Ba2CdTeO6 in Fm-3m
functional: DFT-PBEsol
volume: 14.5 Å³ per atom

AsMgTl in P4/nmm
functional: DFT-r2SCAN
volume: 25.5 Å³ per atom

SnTi3 in Pm-3n
functional: DFT-r2SCAN
volume: 17.9 Å³ per atom

BaGeSi2Zn4 in P4/mmm
functional: DFT-PBEsol
volume: 18.8 Å³ per atom

ordered Hg0.5Cd0.5Te in Cm
functional: Stillinger-Weber (force field)
volume: 33.8 Å³ per atom

Mg2Nb2S7 in C2/m
functional: WC
volume: 24.1 Å³ per atom

Bi2S2Se in R-3m, -0.8% uniaxial strain along [1-100]
functional: rev-vdW-DF2
volume: 27.4 Å³ per atom

Mn3PtP in P-4m2
functional: DFT-PBEsol
volume: 15.5 Å³ per atom

ordered Ga0.375Al0.625As in P3m1
functional: DFT-PBEsol
volume: 22.8 Å³ per atom

Cl2FOP in P2_1/c, under 2 GPa pressure
functional: r²SCAN+D3(BJ)
volume: 18.5 Å³ per atom

Li3CeBi2 in P-3m1, -1.5% biaxial strain in the (10-10) plane
functional: HISS
volume: 23.6 Å³ per atom
experiment: unstrained Li3CeBi2 (P-3m1): volume 23.63 Å³/atom (200 K, diffraction)

Al2CMn2Y in P4/mmm
functional: PET-OMat-S (machine-learned potential)
volume: 14.3 Å³ per atom

CoW2 in I4/mcm
functional: N12
volume: 13.9 Å³ per atom

C7Mo2Si2Ti3 in R3m
functional: r²SCAN+rVV10
volume: 12.2 Å³ per atom

ordered ZnGePSb0.5As0.5 in P1
functional: DFT-r2SCAN
volume: 22.5 Å³ per atom

AsBiPSbTi4 in P2/m, (001) in-plane biaxial strain of -3%
functional: HISS+SOC
volume: 18.1 Å³ per atom

BaLa2O6Sn in R3
functional: DFT-r2SCAN
volume: 16.9 Å³ per atom

C2GaV3 in P6_3/mmc
functional: DFT-r2SCAN
volume: 10.8 Å³ per atom

Au7RhTi4 in C2/m
functional: PET-OMat-S (machine-learned potential)
volume: 17.0 Å³ per atom

CuV3 in Cmmm, under 10 GPa pressure
functional: PET-OMat-S (machine-learned potential)
volume: 12.3 Å³ per atom

Bi3InS6 in R3m, (0001) in-plane biaxial strain of +3%
functional: PET-MAD-S 1.6+D3(BJ) (machine-learned potential)
volume: 25.6 Å³ per atom

Ag2CaCl6Pb in R3
functional: MACE-MPA-0 (machine-learned potential)
volume: 28.0 Å³ per atom

ordered Zn0.5Cd0.5SnO3 in R3
functional: DFT-r2SCAN
volume: 11.9 Å³ per atom

P4ReTaW2 in C2
functional: optB88-vdW
volume: 14.9 Å³ per atom

In5Sr in P6/mmm
functional: DFT-r2SCAN
volume: 27.7 Å³ per atom

AgBC4N4 (silver tetracyanoborate) in P-43m, uniaxially strained by -3% along [001]
functional: DFT (LDA)
volume: 17.9 Å³ per atom

BiO5P in C2/c
functional: vdW-DF
volume: 14.8 Å³ per atom

Ag2CuSbTe4 in I-42m, uniaxially strained by +1% along [100]
functional: DFT-r2SCAN
volume: 31.4 Å³ per atom

ordered AlP0.5As0.25Sb0.25 in Amm2
functional: DFT-r2SCAN
volume: 23.1 Å³ per atom

AlMo5NbPt in Pmm2
functional: PET-MAD-S 1.6 (machine-learned potential)
volume: 15.6 Å³ per atom

BeCd2O3 in Imm2
functional: DFT-r2SCAN
volume: 12.3 Å³ per atom

Al3Li2Sr in P6/mmm
functional: HISS
volume: 20.4 Å³ per atom